SevenNet-l3i5 (machine-learned potential) predicts that L12 NbIr₃ has a V/N of 15 Å³/atom. Experimentally, it has a volume of 14.72 Å³/atom (diffraction).
PBE gives tetragonal As2 Fe2 Li1 Zn1 (P4mm) a bulk modulus of 96 GPa.
PBEsol predicts that rhombohedral Ga1 In1 O4 Zn1 (R3m) (uniaxial [0001] strain of -1.5%) has a calculated band gap E_g of 1.2 eV. Experimentally, unstrained Ga1 In1 O4 Zn1 (R-3m) has a band gap of 3.5 eV (single crystal).
PBEsol predicts that monoclinic Al1 In1 N3 Y1 (P2₁) has a minimum first-shell distance around N of 1.886 Å and a maximum first-shell bond length around nitrogen of 1.922 Å.
rVV10 gives rhombohedral Al1 Ga1 P1 Sb1 (R3m) a calculated band gap E_g of 0.0 eV.
LAK gives trigonal Co1 In1 Ni1 (P3m1) (ε_biax = +2% in the (0001) plane) a near-Fermi-level density of states (DOS, window half-width ≈ 0.2 eV) of 0.502 states/eV per atom, a spin polarization ratio near the Fermi energy of -36.40 % and a largest local spin magnetic moment μ_spin of 1.655 μB.
PBEsol predicts that hexagonal Ga3 Hf3 Ti2 (P6₃/mcm) (ε_biax = +1.6% in the (0001) plane, all other strains zero) has a ⟨d_NN⟩ of 2.742 Å, a minimum first-shell distance around Hf of 2.758 Å and a maximum first-shell bond length around hafnium of 3.345 Å.
PBE gives tetragonal Bi1 In1 (P4/nmm) (uniaxial [001] strain of -1.2%) (remark: without LO-TO splitting) a highest-frequency Γ mode without LO–TO splitting of 114 cm-1.
revPBE predicts that ZrTi2VSi4 (Pmmm) has a near-Fermi-level density of states (DOS, window half-width ≈ 0.2 eV) of 0.595 states/eV per atom.
PBE+D3(BJ) gives trigonal Na1 Sb1 Te2 (P3m1) an E_form of -0.2 eV atom⁻¹.
PET-OMat-S (machine-learned potential) gives TiMoAlC (P-3m1) (+1% biaxial strain in the (0001) plane) a V/N of 14 Å³/atom.
HSE06@PBE gives cubic double perovskite Sr₂ZnMoO₆ a calculated minimum direct band gap of 4.088 eV.
PET-OMat-S (machine-learned potential) predicts that PbSiGe2 (R3m) (-3% uniaxial strain along [1-100]) has a V/N of 27 Å³/atom.
RPBE gives cubic N2 O6 Zn1 (Pa-3) (ε_biax = -4.5% in the (110) plane) a calculated minimum direct band gap of 3.198 eV.
PBE predicts that rhombohedral As1 Se3 Tl3 (R3m) (ε_biax = +2% in the (10-10) plane) has a V/N of 32 Å³/atom. Experimentally, unstrained As1 Se3 Tl3 (R3m) has a volume of 28.50 Å³/atom (diffraction).
PBEsol+U predicts that tetragonal Mo1 O6 Se1 (P4/mmm) (at 7.5 GPa) has a near-Fermi-level density of states (DOS, window half-width ≈ 0.2 eV) of 0.380 states/eV per atom.
PBEsol predicts that orthorhombic Mg3 O4 Zn1 (Imm2) has a hole effective mass (harmonic mean over directions) of 1.874 m0.
PET-OMat-S (machine-learned potential) predicts that orthorhombic As3 In5 P2 (Imm2) (ε_biax = +1.5% in the (010) plane) has a strain energy of 4.199 meV/atom and a ⟨σ_∥⟩ (tension positive) of 1.545 GPa.
PBE+D3(BJ) gives β-InSe (P63/mmc) (at 1.5 GPa) an a-axis length of 3.970 Å, a c-axis length of 16.36 Å, a ρ of 5.766 g/cm^3, a ⟨d_NN⟩ of 2.636 Å, a minimum first-shell distance around Se of 2.636 Å and a maximum first-shell bond length around selenium of 2.636 Å. When InSe (hexagonal, P63/mmc) at ambient pressure is measured, the density is 5.55 g/cm³. When InSe (β, P63/mmc) at ambient pressure is measured, a = 4, c = 16.62 Å (exfoliated flakes, X-ray diffraction).
PBE gives SrPbCuO3 (Imm2) (at 2.5 GPa) a near-Fermi-level density of states (DOS, window half-width ≈ 0.2 eV) of 0.124 states/eV per atom.
PBEsol predicts that tetragonal S5 Ta1 V1 (I4mm) (at the lattice parameters of TaNbS₅) has a near-Fermi-level density of states (DOS, window half-width ≈ 0.2 eV) of 0.608 states/eV per atom, a spin polarization ratio near the Fermi energy of 25.35 % and a largest local spin magnetic moment μ_spin of 0.533 μB.
PET-OMAD-S (machine-learned potential) predicts that monoclinic Ge1 Nb1 Si3 Ti3 (Pm) has an E_form of -0.5 eV atom⁻¹.
PBEsol gives monoclinic Co1 Ge2 Ni3 Si2 (Pm) a near-Fermi-level density of states (DOS, window half-width ≈ 0.2 eV) of 0.300 states/eV per atom.
PET-OMAD-S (machine-learned potential) predicts that orthorhombic Cd1 Si1 Ti2 (Imma) has a Hill-averaged shear modulus G_H of 53.31 GPa, a Young's modulus E in the Hill approximation of 139.2 GPa, a largest normal-mode wavenumber at the simulation cell's Brillouin-zone center of 338.6 cm-1 and an energy relative to the Pmmm ordering of -2.542 meV/atom.